formula  space group  case  functional  computed direct band gap [eV]  observed
BaSe3  P-421m  -  sX-LDA  1.625  smallest direct gap 1.7 eV (powder, optical absorption edge)
rhombohedral InAl₄As₄Sb  R3m  -  LAK  1.371  -
orthorhombic SnSiO₄  Cmmm  P = 5 GPa  DD-r2SCANH  5.662  -
tetragonal AgGa₃As₂Te₂  P4̄m2  -  B3PW91  0.952  -